DFT results

crystal, symmetry, case, method, computed band gap Eg [eV], expt.
Si3Ge5, "Cm, No. 8", -, GW (G₀W₀@PBE), 0.72, -
HfMoN2, "P-3m1, No. 164", +1.6% biaxial strain in the (10-10) plane, DFT (LDA), 0.00, -
GeSi5N8, "Pm, No. 6", -1% uniaxial strain along [100], HSE06@PBE, 5.42, -
YScGaN3, P3m1, -, DFT-PBE, 0.85, -
HgZnSe2, P-4m2, -, DFT-HSE06, 0.92, -
In2B3N5, Fmm2, at 1.5 GPa, vdW-DF-cx, 1.37, -
33R-SiC, -, -, DFT-r2SCAN, 2.35, "band gap = 3.0 eV (33R, 4.2 K)"
LaPd2Sb2, P4/nmm, -1% biaxial strain in the (100) plane, optB88-vdW, 0.00, "unstrained LaPd2Sb2 (CaBe2Ge2 type, P4/nmm): band gap = 0 eV (a metal, no gap)"
ScIn3N4, "Pm-3m, No. 221", -, DFT-PBE, 0.00, -
Pb2SSe, -, sheet, MS2, 1.47, -
BaBrI, "F-43m, No. 216", at 4 GPa, DFT-r2SCAN, 4.46, BaBrI (Pnma) at ambient pressure: band gap = 5.58 eV (measured exciton peak)
SnSiO4, "Cmmm, No. 65", on the lattice of TiSiO4, GW (G₀W₀@LDA), 5.60, -
Fe4Co2PtNi, C2/m, -1% biaxial strain in the (001) plane, DFT-PBE, 0.00, -
ZrTi3Si8, "Amm2, No. 38", "+1.6% uniaxial strain along [010], other dimensions held", DFT-r2SCAN, 0.00, -
SrCaSn2O6, "Pmma, No. 51", Pmma order with 67% unlike pairs, r²SCAN+D3(BJ), 2.68, -
rock salt YN, -, -, GW (G₀W₀@PBE), 0.52, band gap = 1.5 eV